First-principles data

We ran hybrid DFT (HSE06) on orthorhombic Ce3Pt4Ge2Si2 (space group Immm, No. 71) (at 4.5 GPa) and found that its calculated band gap E_g is 0.00 eV. We ran hybrid DFT (HSE06) on rhombohedral Zr-Os-Co compound Zr2OsCo (space group R-3m, No. 166) (+3% biaxial (110) strain at constant perpendicular cell length) (remark: not the ground state) and found that its calculated band gap E_g is 0.00 eV. When hexagonal Hf2N2Se (space group P63/mmc, No. 194) (+1.6% biaxial (0001) strain at constant perpendicular cell length) is calculated with hybrid DFT (HSE06), the calculated band gap E_g is 1.45 eV. When Hg2Be2SeTe3 (space group P3m1) (+2.4% biaxial strain in the (10-10) plane, other dimensions held) is calculated with HSEsol, the calculated band gap E_g is 0.17 eV. We ran PBE0 on monoclinic CaAu2GeS2Se2 (space group C2, No. 5) (ε_biax = +2.4% in the (100) plane) and found that its calculated band gap E_g is 2.42 eV. We ran hybrid DFT (HSE06) on monoclinic NbCr2Se5S (space group Cm, No. 8) (+0.5% uniaxial deformation along [010]) and found that its calculated band gap E_g is 0.00 eV. When triclinic C14H14N4O4 (space group P-1, No. 2) is calculated with HSEsol, the calculated band gap E_g is 3.12 eV. When orthorhombic Cs2CdSnTeSe3 (space group Cmm2, No. 35) is calculated with r2SCANh, the calculated band gap E_g is 2.42 eV. We ran TM on triclinic Hg2SiTe4 (space group P1, No. 1) and found that its calculated band gap E_g is 0.59 eV. We ran HSE12 on monoclinic Ag2ZnSiSe2Te2 (space group C2, No. 5) and found that its calculated band gap E_g is 1.51 eV. We ran HSEsol on hexagonal Sb3Te4 (space group P63/m, No. 176) (lattice parameters set to Sb3Se4 values) and found that its calculated band gap E_g is 0.00 eV. When orthorhombic ordered In0.5Al3.5NAs3 (space group Pmm2, No. 25) is calculated with DFT (PBEsol), the calculated band gap E_g is 0.00 eV. We ran hybrid DFT (HSE06) on trigonal tin dibromide (space group P-3m1, No. 164) and found that its calculated band gap E_g is 2.61 eV. In experiments on SnBr2 (Pnma), the band gap is 3.4 eV (powder, 300 K, diffuse reflectance). We ran hybrid DFT (HSE06) on hexagonal tin selenide (Sn2Se) (space group P63/mmc, No. 194) and found that its calculated band gap E_g is 0.00 eV. When orthorhombic Sc2BiSbO8 (space group Cmmm, No. 65) is calculated with hybrid DFT (HSE06), the calculated band gap E_g is 2.07 eV. When tetragonal copper zinc gallium telluride (Cu2ZnGaTe4) (space group I-4, No. 82) (+1% uniaxial deformation along [100]) is calculated with HSEsol, the calculated band gap E_g is 0.00 eV. We ran HISS on monoclinic In-Au-Sn-Bi compound InAu2SnBi (space group C2/m, No. 12) and found that its calculated band gap E_g is 0.00 eV. We ran hybrid DFT (HSE06) on tetragonal Ru-Co-Cu compound RuCo4Cu4 (space group I4/mmm, No. 139) and found that its calculated band gap E_g is 0.00 eV. We ran AM05 on rhombohedral Ba2NCl (space group R-3m, No. 166) and found that its calculated band gap E_g is 1.06 eV. When rhombohedral ordered Hg0.6Mg0.4Te (space group R-3m, No. 166) is calculated with hybrid DFT (HSE06), the calculated band gap E_g is 0.00 eV. We ran HISS on TlCrF6 (space group R-3) and found that its calculated band gap E_g is 5.28 eV. When rhombohedral platinum nickel germanide (PtNi2Ge4) (space group R-3m, No. 166) (ε_biax = -2.4% in the (0001) plane) is calculated with DFT (r2SCAN), the calculated band gap E_g is 0.00 eV. We ran optPBE-vdW on monoclinic ordered In2Al0.5Ga2.5As4Bi (space group C2, No. 5) and found that its calculated band gap E_g is 0.00 eV. We ran hybrid DFT (HSE06) on triclinic ordered PtSSe0.5Te0.5 (space group P1, No. 1) (ordered Cm structure with 46% unlike-atom pairs) and found that its calculated band gap E_g is 0.00 eV. When 2H-strontium nickelate (-1.5% uniaxial deformation along [1-100]) is calculated with r2SCAN+rVV10, the calculated band gap E_g is 1.63 eV. When wurtzite ZnO (space group P63mc) (-1.2% biaxial strain in the (10-10) plane) is calculated with r2SCANh, the calculated band gap E_g is 2.11 eV. In experiments on unstrained ZnO (P63mc), the band gap is 3.4 eV (298 K). When CaGa2 (space group P6/mmm) is calculated with hybrid DFT (HSE06) (remark: doubtful: it relaxed to a cell whose proportions differ from the given one's by over 8%), the calculated band gap E_g is 0.00 eV. When orthorhombic hafnium titanium platinum antimonide (HfTi2Pt4Sb4) (space group Aem2, No. 39) is calculated with hybrid DFT (HSE06), the calculated band gap E_g is 1.36 eV. We ran hybrid DFT (HSE06) on tetragonal KCuBi2O2Se2 (space group P-4m2, No. 115) and found that its calculated band gap E_g is 1.44 eV. When orthorhombic ordered AlP0.25As0.75 (space group Amm2, No. 38) is calculated with PBEsol+D3(BJ), the calculated band gap E_g is 1.29 eV. When tetragonal Sr-Au-Ga compound SrAu2Ga2 (space group P4/nmm, No. 129) (at 2 GPa) is calculated with DFT (LDA), the calculated band gap E_g is 0.00 eV. When orthorhombic Ca-Mg-Ir compound CaMg2Ir (space group Cmcm, No. 63) is calculated with hybrid DFT (HSE06), the calculated band gap E_g is 0.00 eV.